Computed values

HSE06 predicts that Nb on the Rh site (NbRh) in CsCl-type RhIn [Pm-3m] (1 out of 16) has a N(E) within ~0.4 eV of EF of 0.352 states/eV per atom.
GAM gives neutral Sn on the Fe site (SnFe) (next to 12 Fe and 2 Sn) in Fe5Sn [P-3m1] (36-atom supercell) a N(E) within ~0.4 eV of EF of 0.622 states/eV per atom, a spin polarization near EF of -46.60 %, a M_tot per cell of 74.18 Bohr magnetons and a largest single-site spin moment (m_max) of 2.725 Bohr magnetons.
GAM predicts that Ge on the Si site (GeSi) in Sc3SiC [Pm-3m] (1 out of 7) has a N(E) within ~0.4 eV of EF of 0.421 states/eV per atom.
HSE06 predicts that a neutral Sn vacancy in Ba5Ag2Sn [Fmmm] (32-atom cell) has a N(E) within ~0.4 eV of EF of 0.771 states/eV per atom.
HSE06 gives Zr on the Y site (ZrY) in CrB-type YSi (1 out of 16) a N(E) within ~0.4 eV of EF of 0.402 states/eV per atom.
LDA predicts that SrMgIn3 [F222] has a N(E) within ~0.4 eV of EF of 0.308 states/eV per atom.
HSE06 gives a neutral As interstitial in Hf3ZrSb2As2 [P3m1] (32-atom cell) a N(E) within ~0.4 eV of EF of 0.315 states/eV per atom.
r2SCAN predicts that Ta on the Nb site (TaNb) in NbRu2Pt [P4/mmm] (1 out of 8) has a N(E) within ~0.4 eV of EF of 0.724 states/eV per atom.
r2SCAN+D3(BJ)+SOC gives Te on the Mo site (TeMo) in cubic perovskite BaMoO3 [Pm-3m] (12.5% Te substitution) (remark: doubtful: the cell's symmetry or starting geometry may have kept it from a lower structure) a N(E) within ~0.4 eV of EF of 0.367 states/eV per atom.
PBEsol gives FeCo4 [P-6m2] a N(E) within ~0.4 eV of EF of 1.333 states/eV per atom, a spin polarization near EF of -8.87 % and a largest single-site spin moment (m_max) of 1.618 Bohr magnetons.
PBEsol gives Sr3Ni4Sb4 [I-42m] a N(E) within ~0.4 eV of EF of 0.667 states/eV per atom.
LDA predicts that full-Heusler MnCo2Ge has a N(E) within ~0.4 eV of EF of 0.499 states/eV per atom, a spin polarization near EF of 25.99 % and a largest single-site spin moment (m_max) of 2.915 Bohr magnetons. In experiments on it, the ordered moment is 3.25 μB (for Mn, XMCD).
optB88-vdW gives Mo9Pt2Ag [P2/m] a N(E) within ~0.4 eV of EF of 0.793 states/eV per atom.
r2SCAN predicts that Fe substituting for Ru in hcp Ru [P63/mmc] (1 in 36) has a N(E) within ~0.4 eV of EF of 0.771 states/eV per atom, a spin polarization near EF of -0.26 %, a M_tot per cell of 2.039 Bohr magnetons and a largest single-site spin moment (m_max) of 2.861 Bohr magnetons.
WC predicts that CaZnSi [P63/mmc] has a N(E) within ~0.4 eV of EF of 0.287 states/eV per atom.
r2SCAN predicts that Au on the Si site (AuSi) (next to 6 Co and 3 Ti) in TiCoSi [P-62m] (16.7% Au substitution) (remark: doubtful: the average over energy may be far from the value at the Fermi level itself, and can even change the other way) has a N(E) within ~0.4 eV of EF of 0.689 states/eV per atom.
HSE06 predicts that Sn2GeTe3Se [Cm] has a N(E) within ~0.4 eV of EF of 0.313 states/eV per atom and a Sn2GeTe4–Sn2GeSe4 mixing energy (C2/m endmembers as reference) of -3.411 meV atom⁻¹.
PBEsol gives La substituting for Ca in Sr2CaCu2 [P4/mbm] (1 in 6) a N(E) within ~0.4 eV of EF of 0.693 states/eV per atom.
PBEsol gives CsFe2Sb2 [I4/mmm] (remark: doubtful: the cells may differ in a second way, such as a distortion that only some of them made, so their differences needn't come from the stated change) a N(E) within ~0.4 eV of EF of 0.598 states/eV per atom, a spin polarization near EF of 17.02 % and a largest single-site spin moment (m_max) of 1.980 Bohr magnetons.
r2SCAN predicts that Sc2Zr2Se5S [Pm] has a N(E) within ~0.4 eV of EF of 0.278 states/eV per atom, an arithmetic mean of the Voigt and Reuss shear moduli of 36.64 GPa, a Hill-averaged Young's modulus of 87.48 GPa, a ScZrSe3–ScZrS3 mixing energy (P-6c2 endmembers as reference) of 2.808 meV atom⁻¹, a VRH Poisson's ratio of 0.194 and an aggregate compressional wave velocity VP of 4.461 km/s.
PBEsol predicts that Au on the Pd site (AuPd) in L10 PdHg (5% Au substitution) has a N(E) within ~0.4 eV of EF of 0.299 states/eV per atom.
r2SCAN gives a neutral Zn vacancy in Mg3Cu2Zn2P4 [P-3m1] (33-atom cell) a N(E) within ~0.4 eV of EF of 0.194 states/eV per atom.
LDA predicts that V11Cr [Cmmm] has a N(E) within ~0.4 eV of EF of 1.555 states/eV per atom.
HISS+SOC gives neutral W on the Mo site (WMo) in WMoCrC3 [P3m1] (24-atom supercell) (remark: doubtful: the average over energy may be far from the value at the Fermi level itself, and can even change the other way) a N(E) within ~0.4 eV of EF of 0.133 states/eV per atom.
PBEsol gives Fe8Ga [Immm] a N(E) within ~0.4 eV of EF of 1.007 states/eV per atom, a spin polarization near EF of 18.71 % and a largest single-site spin moment (m_max) of 2.167 Bohr magnetons.
rev-vdW-DF2 predicts that Ti on the Hf site (TiHf) (15-fold site) in Hf5AlSn2 [C2/c] (1 out of 20) has a N(E) within ~0.4 eV of EF of 0.833 states/eV per atom.
HSE06 predicts that Ca4Ga2N [I41/amd] has a N(E) within ~0.4 eV of EF of 0.278 states/eV per atom.
r2SCAN gives Sr on the W site (SrW) in WAl12 [Im-3] (1 out of 4) a N(E) within ~0.4 eV of EF of 0.351 states/eV per atom.
PBEsol gives a neutral vacancy on the Zr sublattice (VZr) in ZrCuGa [F-43m] (48-atom supercell) a N(E) within ~0.4 eV of EF of 0.491 states/eV per atom.
LDA gives neutral Cu on the Al site (CuAl) in PtCu2Al [C2/m] (36-atom supercell) a N(E) within ~0.4 eV of EF of 0.308 states/eV per atom.
TASK predicts that Ta on the Ti site (TaTi) in HfTiSe3Te [P21/m] (1 out of 4) has a N(E) within ~0.4 eV of EF of 0.354 states/eV per atom.
r2SCAN+rVV10 predicts that Pt on the Ni site (Pt(Ni)) (next to 8 Ni and 4 Si) in VNi6Si [P4/mmm] (8.33% Pt substitution) (remark: doubtful: the average over energy may be far from the value at the Fermi level itself, and can even change the other way) has a N(E) within ~0.4 eV of EF of 0.788 states/eV per atom.